Computed values

| Compound | Symmetry | Case | experimental value | Method | Remark | Result |
|---|---|---|---|---|---|---|
| tetragonal CrHf$_{2}$N$_{4}$Nb | I-4m2, tetragonal | - | - | r2SCAN | - | magnetization M 0.41 μ_B/atom |
| C4H5NO4S | P-1 | +1.5% biaxial strain in the (001) plane | - | rVV10 | - | energy difference ΔE with respect to the unstrained lattice 0.269 meV atom⁻¹; mean in-plane stress (negative in compression) 0.301 GPa |
| orthorhombic ordered PtSi$_{0.25}$Ge$_{0.75}$ | Pmm2, orthorhombic | lattice fixed to that of Sn$_{4}$SiGe$_{3}$ | - | r2SCAN | - | density of electronic states g(E) within roughly 0.2 eV on either side of the Fermi level 1.024 states/eV per atom |
| orthorhombic Au$_{2}$BeGeSe$_{4}$ | Ama2, orthorhombic | - | - | r2SCAN | - | density of electronic states g(E) within roughly 0.4 eV on either side of the Fermi level 0.373 states/eV per atom |
| rhombohedral Br$_{2}$Pb$_{2}$S | R-3m, rhombohedral | - | - | r²SCAN+rVV10 | - | electron effective mass m* 0.31 m_0 |
| hexagonal Al$_{2}$GaLa$_{2}$Sn | P-6m2, hexagonal | - | - | r2SCAN | - | mean atomic volume 25.8 A^3/atom |
| zircon-type lutetium orthovanadate | - | -1.5% isotropic strain within the (001) plane | unstrained LuVO4 (I41/amd): band gap 3.87 eV (luminescence excitation spectra) | HSE06 | - | theoretical E$_{g}$ (direct) 4.543 eV; hole effective mass (harmonic mean over directions) 4.293 m_0; energy difference ΔE with respect to the unstrained lattice 5.176 meV atom⁻¹; mean in-plane stress (negative in compression) -4.266 GPa |
| tetragonal Co$_{2}$FeNi | P4/mmm, tetragonal | lattice fixed to that of WCo$_{2}$Ni | - | PBEsol+DMFT | - | largest persistent d-electron local moment in the paramagnet 2.287 μ_B; largest instantaneous d-shell moment m$_{inst}$ 2.617 μ_B |
| orthorhombic Ag$_{2}$Mo | Immm, orthorhombic | - | - | WC | doubtful | magnetization M 0.33 μ_B/atom |
| tetragonal EuLi$_{4}$P$_{3}$ | P4/mmm, tetragonal | - | - | r2SCAN | - | elastic modulus C$_{13}$ 20.66 GPa; elastic modulus C$_{33}$ 75.52 GPa; elastic modulus C$_{44}$ 43.87 GPa; highest spin moment of any atom 6.726 μ_B; VRH Poisson's ratio 0.171; longitudinal wave speed c$_{L}$ in a polycrystal 5.435 km/s |
| Mg3BN3 | P4/mmm | - | - | LDA | - | theoretical E$_{g}$ (direct) 0.493 eV |
| C12H4F4Cl2O2 | P-1 | at 1 GPa | - | HSE06+D3(BJ) | - | theoretical E$_{g}$ (direct) 2.413 eV |